First-principles data

* GaBaNaF$_{6}$ in P312, Pb replacing Na, on 1 of 6 sublattice sites: HSE06 hybrid DFT calculated widest gap near the Fermi level 4.884 eV, calculated gap between filled and empty levels 1.662 eV, net spin moment of the cell 1 μB, largest spin moment on one atom 0.206 μB
* Cu$_{2}$AgPS$_{4}$ in Pmn2$_{1}$, Pd replacing Cu, on 1 of 8 sublattice sites: r2SCAN meta-GGA calculated widest gap near the Fermi level 1.106 eV, calculated gap between filled and empty levels 0.000 eV
* Ag$_{3}$AsS$_{4}$ in Pmn2$_{1}$: HSE06 hybrid DFT (remark: doubtful) calculated widest gap near the Fermi level 1.564 eV
* Mg3CdSe4 in P-43m, neutral Se vacancy, 32-atom cell: HSE06 hybrid DFT calculated widest gap near the Fermi level 2.685 eV, calculated gap between filled and empty levels 2.685 eV
* Tl$_{3}$Cs$_{2}$Br$_{5}$ in C2/m, neutral interstitial F atom, supercell size: 30 atoms: DFT (PBEsol) calculated widest gap near the Fermi level 2.608 eV, calculated gap between filled and empty levels 0.000 eV
* sillimanite (Al2SiO5) in Pnma, C substituting for O (next to 1 Al and 1 Si), 1 in 20: r²SCANh calculated widest gap near the Fermi level 3.220 eV, calculated gap between filled and empty levels 3.220 eV, net spin moment of the cell 2 μB, largest spin moment on one atom 0.836 μB; vs experiment: undoped Al2SiO5 (Pnma): band gap 9.1 eV (single crystal, XPS valence edge plus core-level electron energy loss onset)
* Li$_{2}$GeF$_{6}$ in P4$_{2}$/mnm, Pt replacing Li, on 1 of 8 sublattice sites: HSE06 hybrid DFT calculated widest gap near the Fermi level 2.485 eV, calculated gap between filled and empty levels 2.485 eV, net spin moment of the cell 1 μB, largest spin moment on one atom 0.763 μB
* InSc$_{2}$YN$_{4}$ in Pmmm: HSE03 calculated widest gap near the Fermi level 1.504 eV, calculated gap between filled and empty levels 1.504 eV
* Sr$_{2}$H$_{2}$BrI in P4mm, Cl replacing Br, on 1 of 4 sublattice sites: RS-DDH calculated widest gap near the Fermi level 5.379 eV, calculated gap between filled and empty levels 5.379 eV
* kesterite ZnCu$_{2}$GeS$_{4}$, Pt replacing Zn, on 1 of 5 sublattice sites: HSE06 hybrid DFT (remark: doubtful: a hybrid seldom loses a moment, so this one has probably kept a false state from its start) calculated widest gap near the Fermi level 0.918 eV, calculated gap between filled and empty levels 0.342 eV, net spin moment of the cell 0.000 μB, largest spin moment on one atom 0.000 μB; vs experiment: undoped ZnCu2GeS4 (I-4): band gap 2.25 eV (single crystal, spectroscopic ellipsometry at room temperature)
* BiLuBa$_{2}$O$_{6}$ in C2/m, Ge replacing Bi, on 1 of 4 sublattice sites: r²SCANh calculated widest gap near the Fermi level 2.640 eV, calculated gap between filled and empty levels 0.562 eV, net spin moment of the cell 1 μB, largest spin moment on one atom 0.226 μB
* Zr$_{3}$GeO$_{8}$ in I$\bar{4}$2m, Ag replacing Zr (8-fold site), on 1 of 6 sublattice sites: DD-r²SCANH calculated widest gap near the Fermi level 4.440 eV, net spin moment of the cell 1 μB, largest spin moment on one atom 0.281 μB
* Zn5SSe4 in I-4, I substituting for Se, 1 in 16: r²SCAN+D3(BJ) calculated widest gap near the Fermi level 1.928 eV, calculated gap between filled and empty levels 0.000 eV; vs experiment: ZnS0.2Se0.8 (P63mc): band gap 2.84 eV (nanostructure, UV-vis absorption edge)
* wolframite-type ScTaO4 in P2/c, As substituting for Sc, 1 in 4: MN12-SX calculated widest gap near the Fermi level 4.159 eV, calculated gap between filled and empty levels 4.159 eV
* SnMnCa$_{2}$Se$_{4}$ in P2/m, neutral missing Se atom (next to 3 Ca, 2 Mn and 1 Sn), supercell size: 32 atoms: HSE06 hybrid DFT calculated widest gap near the Fermi level 0.831 eV, calculated gap between filled and empty levels 0.831 eV, net spin moment of the cell 20 μB, largest spin moment on one atom 4.681 μB
* LiAgAl2S4 in I-42m: MVS calculated widest gap near the Fermi level 3.319 eV, calculated gap between filled and empty levels 3.319 eV
* alpha-Mg$_{2}$C$_{3}$, In replacing Mg, on 1 of 16 sublattice sites: HSE06 hybrid DFT calculated widest gap near the Fermi level 1.826 eV, calculated gap between filled and empty levels 0.000 eV
* Ge$_{6}$SSe$_{4}$Te in P3m1: HSE06 hybrid DFT calculated widest gap near the Fermi level 0.484 eV, calculated gap between filled and empty levels 0.484 eV
* Ca$_{5}$As$_{4}$P$_{4}$ in C2/m: HISS calculated widest gap near the Fermi level 2.003 eV, calculated gap between filled and empty levels 2.003 eV
* SnTl$_{2}$HgI$_{4}$ in C2/m: DFT-LDA calculated widest gap near the Fermi level 1.367 eV, calculated gap between filled and empty levels 1.367 eV
* β-InSe in P63/mmc, Nb substituting for Se, 1 in 16: HSE06 hybrid DFT (remark: doubtful) calculated widest gap near the Fermi level 0.248 eV; vs experiment: undoped InSe (P63/mmc): band gap 1.28 eV
* YFrPo$_{2}$ in P6$_{3}$/mmc: HSE06 hybrid DFT calculated widest gap near the Fermi level 1.810 eV, calculated gap between filled and empty levels 1.810 eV
* AgHgSI in Pmma, Te substituting for I (6-fold site), 1 in 8: DFT (PBEsol) calculated widest gap near the Fermi level 0.872 eV, calculated gap between filled and empty levels 0.000 eV
* GaInSc$_{2}$N$_{4}$ in R3m, neutral missing Ga atom, supercell size: 32 atoms: HSE06 hybrid DFT (remark: doubtful: the moment doesn't fit the electron count, so bands are partly filled on this k-mesh) calculated widest gap near the Fermi level 0.560 eV, calculated gap between filled and empty levels 0.000 eV, net spin moment of the cell 2.25 μB, largest spin moment on one atom 0.450 μB
* MnCa$_{5}$Se$_{6}$ in C2/m, Sb replacing Se (site 2 of 2), on 1 of 18 sublattice sites: r²SCAN+rVV10 calculated widest gap near the Fermi level 1.007 eV, calculated gap between filled and empty levels 0.255 eV
* Cu$_{2}$MgSiS$_{4}$ in Pmn2$_{1}$: r²SCANh calculated widest gap near the Fermi level 2.922 eV, calculated gap between filled and empty levels 2.922 eV; vs experiment: band gap 3.2 eV (orthorhombic)
* wolframite-type TaGaO$_{4}$ in P2/c, P replacing Ga, on 1 of 4 sublattice sites: DD-r²SCANH calculated widest gap near the Fermi level 3.384 eV, calculated gap between filled and empty levels 3.384 eV; vs experiment: undoped TaGaO4 (P2/c): band gap 4.61 eV (powder, diffuse reflectance)
* HgTl$_{2}$CaF$_{6}$ in P1, neutral missing Tl atom (6-fold site), supercell size: 30 atoms: r2SCAN meta-GGA calculated widest gap near the Fermi level 2.131 eV, calculated gap between filled and empty levels 0.558 eV
* BiMgBaH in P3m1, neutral missing Bi atom, supercell size: 32 atoms: r²SCAN+rVV10 (remark: doubtful) calculated widest gap near the Fermi level 0.491 eV
* Ga8Te3Se5 in Pm, neutral Se-on-Te antisite (site 2 of 3), 32-atom cell: r²SCAN+D3(BJ) calculated widest gap near the Fermi level 1.008 eV, calculated gap between filled and empty levels 1.008 eV
* La$_{2}$TeH$_{4}$ in R$\bar{3}$m, neutral missing Te atom, supercell size: 49 atoms: PBE0 calculated widest gap near the Fermi level 1.768 eV, calculated gap between filled and empty levels 1.368 eV
* BeHg3S4 in Cm, neutral S vacancy (site 4 of 4), 32-atom cell: HISS calculated widest gap near the Fermi level 2.353 eV, calculated gap between filled and empty levels 2.353 eV